hybrid DFT (HSE06) gives Fe substituting for Cu (site 2 of 2) in Cu3PSe4 (space group Pmn21) (1 in 12) a calculated largest energy gap near the Fermi level of 0.744 eV, a calculated occupied-unoccupied gap of 0.744 eV, a total spin magnetic moment of the cell of 3 μB and a maximum spin magnetic moment on a single atom of 2.990 μB. Experimentally, undoped Cu3PSe4 (Pmn21) has a band gap of 1.35 eV (optical band gap).
r2SCAN+D3(BJ) gives substitutional Hg on the Zn site in Pd8Zn2P (palladium zinc phosphide) (space group P4/mmm) (substituted fraction x = 1/8) a near-Fermi-level density of states (DOS, window half-width ≈ 0.4 eV) of 0.610 states/eV per atom.
PET-OMAD-S (machine-learned potential) gives a neutral missing Pt atom in MgRh2Pt intermetallic (space group P4/mmm) (relative to the pure elements, supercell of 32 atoms) a defect formation energy of 2.4 eV.
DFT-PBEsol gives the (010) face of KMnF4 (potassium manganese fluoride) (space group P2_1/c) (3.8 Å thick layer) a calculated energy band gap of 1.3 eV.